Computed values

| Compound | Symmetry | Case | Method | Remark | Volume [A^3/atom] | expt. |
|---|---|---|---|---|---|---|
| Ru4AuGa5 | P4/mmm | - | DFT-r2SCAN | - | 14.1 | - |
| Hf2ZrGeO8 | Cmmm | - | MACE-MPA-0 (machine-learned potential) | - | 12.1 | - |
| silver gallium selenide | P4_2/m | - | SevenNet-0 (machine-learned potential) | - | 35.2 | AgGaSe2 (I-42d): volume 24.26 Å³/atom (diffraction) |
| GeSiC | Ima2 | - | PET-OMAD-S (machine-learned potential) | - | 13.5 | - |
| Al5N2PAs2 | R3m | - | PET-MAD-S 1.6 (machine-learned potential) | - | 16.9 | - |
| SnPt3S8 | C2/m | -2.4% biaxial strain in the (100) plane | rev-vdW-DF2 | - | 19.5 | - |
| Mg2CdHgTe4 | I-4 | (001) biaxial strain, ε = +3% | DFT-r2SCAN | - | 35.1 | - |
| In7AlSb8 | Amm2 | - | DFT-r2SCAN | - | 34.4 | - |
| rock-salt cadmium telluride | Fm-3m | (110) biaxial strain, ε = +1.5% | DFT-PBEsol | - | 27.5 | unstrained CdTe (F-43m): volume 34.01 Å³/atom (diffraction) |
| Hf2ZrO | Cc | - | HISS | - | 17.4 | - |
| TaFe6Cd | P4/mmm | - | DFT-PBEsol | - | 12.7 | - |
| monoclinic SrBiO3 | - | (010) biaxial strain, ε = +3% | PET-OMAD-S (machine-learned potential) | - | 15.8 | unstrained SrBiO3 (P21/c): volume 15.38 Å³/atom (diffraction) |
| Cu5AuSn2 | Amm2 | - | SevenNet-l3i5 (machine-learned potential) | - | 15.5 | - |
| AgLaO2 | R-3m | - | SevenNet-0 (machine-learned potential) | - | 19.8 | - |
| Mo4W5 | C2/m | (001) biaxial strain, ε = -2% | DFT-PBEsol | - | 15.2 | - |
| Ag2PdO2 | Immm | (010) biaxial strain, ε = -2% | r²SCAN+rVV10 | - | 13.1 | unstrained Ag2PdO2 (Immm): volume 13.56 Å³/atom (diffraction) |
| CdZn5Se4Te2 | P31m | - | DFT-PBEsol | - | 25.1 | - |
| P2Ir2O7 | Fd-3m | - | DFT-PBEsol | - | 10.4 | - |
| MoZrW2C4 | P2/m | - | DFT-PBEsol | - | 10.7 | - |
| Cd3Zn2STe4 | Cm | at a pressure of 1 GPa | PET-OMat-S (machine-learned potential) | - | 30.5 | - |
| CeIrAl4Si2 | P4/mmm | - | mBEEF | doubtful | 17.6 | - |
| Mo3Fe | Pm-3n | - | PET-OMat-S (machine-learned potential) | - | 14.6 | - |
| Ba2SrAl2SnO9 | P-3m1 | - | MACE-MPA-0 (machine-learned potential) | - | 12.8 | - |
| Mo8Al | C2/m | - | DFT-PBEsol | doubtful: it relaxed to a cell whose proportions differ from the given one's by over 8% | 15.2 | - |